- In₅N₄ [R3̄m, #166]: r2SCAN+rVV10 (remark: the magnetic order is undecided) maximum local magnetic moment 0.10 Bohr magnetons, magnetization 0.02 T, unsigned degree of spin polarisation at EF 72 %
- SrMn₄S₅ [R3̄m, #166]: r2SCAN+rVV10 maximum local magnetic moment 4.37 Bohr magnetons, magnetization 0.00 T, energy gain of the FM state over the most stable alternative spin configuration -77 meV per magnetic atom
- Mn₂RhAu [P4/nmm, #129]: r2SCAN maximum local magnetic moment 4.03 Bohr magnetons, magnetization 0.00 T, unsigned degree of spin polarisation at EF 0.00 %, energy gain of the FM state over the most stable alternative spin configuration -135 meV per magnetic atom
- Ag23CdTcSb7O32 [C2]: r2SCAN (remark: the magnetic order is undecided) maximum local magnetic moment 1.67 Bohr magnetons, magnetization 0.04 T, energy gain of the FM state over the most stable alternative spin configuration 0.0 meV per magnetic atom
- Hg2CuTi-type Mn₂NiAl: r2SCAN maximum local magnetic moment 3.64 Bohr magnetons, magnetization 0.14 T, unsigned degree of spin polarisation at EF 10 %, energy gain of the FM state over the most stable alternative spin configuration -166 meV per magnetic atom
- Ca₃NTe [Pm3̄m, #221]: r2SCAN (remark: the magnetic order is undecided) maximum local magnetic moment 0.02 Bohr magnetons, magnetization 0.02 T, unsigned degree of spin polarisation at EF 1 %
- Ni8Al2O11 [P-3m1]: r2SCAN+U maximum local magnetic moment 1.68 Bohr magnetons, magnetization 0.00 T, energy gain of the FM state over the most stable alternative spin configuration -95.1 meV per magnetic atom
- HfVO₃ [R3̄, #148]: r2SCAN+U maximum local magnetic moment 2.22 Bohr magnetons, magnetization 0.00 T, energy gain of the FM state over the most stable alternative spin configuration -113.3 meV per magnetic atom
- Ti₆O₇ [R3̄, #148]: r2SCAN (remark: the magnetic order is undecided) maximum local magnetic moment 0.34 Bohr magnetons, magnetization 0.00 T, unsigned degree of spin polarisation at EF 0.00 %, energy gain of the FM state over the most stable alternative spin configuration -3 meV per magnetic atom
- La₃RhO₇ [Cmcm, #63]: r2SCAN (remark: the magnetic order is undecided) maximum local magnetic moment 0.89 Bohr magnetons, magnetization 0.15 T, energy gain of the FM state over the most stable alternative spin configuration 1 meV per magnetic atom
- GdBi₁₅Te₁₅Se₁₆S [P1, #1]: r2SCAN+rVV10 (remark: the magnetic order is undecided) maximum local magnetic moment 7.01 Bohr magnetons, magnetization 0.05 T, energy gain of the FM state over the most stable alternative spin configuration 0.0 meV per magnetic atom
- Mn₈Pt₇B [I4/mmm, #139]: r2SCAN maximum local magnetic moment 3.94 Bohr magnetons, magnetization 0.00 T, unsigned degree of spin polarisation at EF 0.00 %, energy gain of the FM state over the most stable alternative spin configuration -106.6 meV per magnetic atom
- CuCrO4 [P-1]: r2SCAN+U+rVV10 maximum local magnetic moment 0.71 Bohr magnetons, magnetization 0.00 T, energy gain of the FM state over the most stable alternative spin configuration -1 meV per magnetic atom
- rhombohedral LaFeO₃: r2SCAN+U maximum local magnetic moment 3.92 Bohr magnetons, magnetization 0.00 T, energy gain of the FM state over the most stable alternative spin configuration -252 meV per magnetic atom; vs observed: LaFeO3 (Pnma): saturation magnetisation 0.008294 T (weak ferromagnetism of canted antiferromagnet); LaFeO3 (orthorhombic perovskite, Pnma): ordered moment 4.6 μB (for Fe)
- Co6O7(OH)5 [P21/m]: r2SCAN+U maximum local magnetic moment 0.43 Bohr magnetons, magnetization 0.00 T, energy gain of the FM state over the most stable alternative spin configuration -3 meV per magnetic atom
- Cm₂MoO₆ [P2/c, #13]: r2SCAN+U maximum local magnetic moment 6.46 Bohr magnetons, magnetization 0.00 T, energy gain of the FM state over the most stable alternative spin configuration -12 meV per magnetic atom
- Ca7CuMg16F48 [C2/m]: r2SCAN0 (remark: the magnetic order is undecided) maximum local magnetic moment 0.88 Bohr magnetons, magnetization 0.01 T
- Ba₄Mn₃Hf(PO₄)₈ [C2/m, #12]: r2SCAN+U (remark: the magnetic order is undecided) maximum local magnetic moment 2.59 Bohr magnetons, magnetization 0.05 T, energy gain of the FM state over the most stable alternative spin configuration -3 meV per magnetic atom
- K₈Na₇RuC₁₆ [Pm, #6]: r2SCAN0 maximum local magnetic moment 1.82 Bohr magnetons, magnetization 0.00 T, energy gain of the FM state over the most stable alternative spin configuration -1 meV per magnetic atom
- Zn₁₁Mn₆Fe₆O₃₂ [R32, #155]: r2SCAN+U maximum local magnetic moment 4.00 Bohr magnetons, magnetization 0.00 T, energy gain of the FM state over the most stable alternative spin configuration -2 meV per magnetic atom
- Ca₇BiGa₁₆Se₁₆S₁₆ [P2, #3]: r2SCANh (remark: the magnetic order is undecided) maximum local magnetic moment 0.32 Bohr magnetons, magnetization 0.01 T
- Dy₃Co₁₁B₄ [P6/mmm, #191]: r2SCAN (remark: 4f moments left out; the magnetic order is undecided) maximum local magnetic moment 1.95 Bohr magnetons, magnetization 0.57 T, unsigned degree of spin polarisation at EF 54 %, energy gain of the FM state over the most stable alternative spin configuration 2 meV per magnetic atom; vs observed: saturation moment per atom 1.08 μB
- Mg8FeMo15O32 [R-3m]: r2SCAN+U maximum local magnetic moment 4.01 Bohr magnetons, magnetization 0.03 T, energy gain of the FM state over the most stable alternative spin configuration -202 meV per magnetic atom
- Cu(NO₃)₂ [Pmc2₁, #26]: r2SCAN+U+rVV10 maximum local magnetic moment 0.70 Bohr magnetons, magnetization 0.00 T, energy gain of the FM state over the most stable alternative spin configuration -15.6 meV per magnetic atom